Crystal & Symmetry & System & Functional & Remark & Result & experiment \\
\hline
BaSrSi4 & I-4m2 & +0.75% biaxial strain in the (001) plane & PET-OMAD-S (machine-learned potential) & - & volume 23.7 Å³ per atom & - \\
4H-silicon carbide & - & (0001) in-plane biaxial strain of +2.4% & PET-OMAD-S+D3(BJ) (machine-learned potential) & - & volume 10.6 Å³ per atom & unstrained SiC (R3m): volume = 10.35 Å³/atom (diffraction) \\
GST124 (GeSb$_2$Te$_4$) & I-4m2 & - & GGA-PBE & - & volume 32.4 Å³ per atom & - \\
CuNi$_3$ & I4/mmm & uniaxial strain ε = -1.5% along [110] & SevenNet-l3i5 (machine-learned potential) & - & energy relative to the unstrained cell 1.719 meV/atom; uniaxial stress, positive in tension -3.404 GPa & - \\
MnSb2F12 & P-1 & - & HSE & - & net moment 0.33 μB per atom & - \\
BiSBr & - & sheet, +1.5% biaxial strain in its plane & GGA-PBEsol & - & energy relative to the unstrained cell 2.924 meV/atom; mean in-plane stress, positive in tension 0.916 N/m & - \\
W2Se3S & - & sheet & GGA-PBEsol & doubtful & electron affinity 3.42 eV & - \\
O$_2$SnZn & Pmm2 & at p = 6 GPa & PBE+D3(BJ) & - & longest distance from Sn to its first shell of neighbours 2.251 Å; change in volume -14.59 % & - \\
B$_3$Ga$_2$P$_5$ & Imm2 & uniaxial strain ε = -2.4% along [001] & GGA-PBEsol & - & mean electron mass 0.29 electron masses & - \\
MoReS$_2$Se$_2$ & - & freestanding sheet, ε$_{biax}$ = +1.5% in plane & GGA-PBE & - & mean distance to the nearest neighbour 2.441 Å; height between the outermost atoms 3.354 Å; shortest distance from S to its first shell of neighbours 2.375 Å; longest distance from S to its first shell of neighbours 2.487 Å & - \\
ZrSn2GeSi2N8 & Pm & - & GGA-PBE & - & mean electron mass 0.30 electron masses & - \\
CaMn$_4$O$_8$ & R-3m & (0001) in-plane biaxial strain of +0.5% & GGA-PBEsol & - & strain normal to the (0001) plane -0.348 % & - \\
Cd4ZnHgTe6 & Pm & +0.75% uniaxial strain along [010] & GGA-PBEsol & - & volume 33.4 Å³ per atom & - \\
GeSi2 & Imm2 & at 1 GPa & r2SCANh & - & calculated smallest direct gap 1.738 eV & - \\
NSbSiSn & P3m1 & at p = 4 GPa & rev-vdW-DF2 & - & density of states within about 0.2 eV of the Fermi level 0.173 states/eV per atom; mean Fermi velocity 5.397 10⁵ m/s & - \\
GeS$_7$Sb$_2$Sc$_2$ & P-3m1 & - & r²SCAN & - & calculated band gap 0.84 eV & - \\
CoO & R-3m & - & GGA-PBEsol & - & density of states within about 0.4 eV of the Fermi level 0.828 states/eV per atom & - \\
Rh & Fm-3m & at 5 GPa & PBE+SOC & - & density of states within about 0.2 eV of the Fermi level 1.362 states/eV per atom; mean Fermi velocity 5.759 10⁵ m/s & - \\
cubic CsPbBr3 & Pm-3m & +3% uniaxial strain along [110] & GGA-PBEsol & doubtful: the result may have an error that comes from the set-up or the analysis & mean electron mass 0.20 electron masses & - \\
MnO$_2$Zn & P3m1 & - & MACE-MPA-0 (machine-learned potential) & not the ground state; without LO-TO splitting & top optical phonon 465 cm⁻¹ & - \\
Cd$_3$Ga$_2$Pt$_3$ & Pm & - & PET-OMat-S (machine-learned potential) & - & volume 19.9 Å³ per atom & - \\
CCo$_4$NNi$_4$ & P4/mmm & - & GGA-PBEsol & doubtful & largest spin moment on one atom 1.976 μB & - \\
BSb3As4 & Amm2 & - & GGA-PBEsol & - & density of states within about 0.2 eV of the Fermi level 0.324 states/eV per atom & - \\
Ga5N2As3 & Imm2 & at 3 GPa & LDA & - & volume 16.7 Å³ per atom & - \\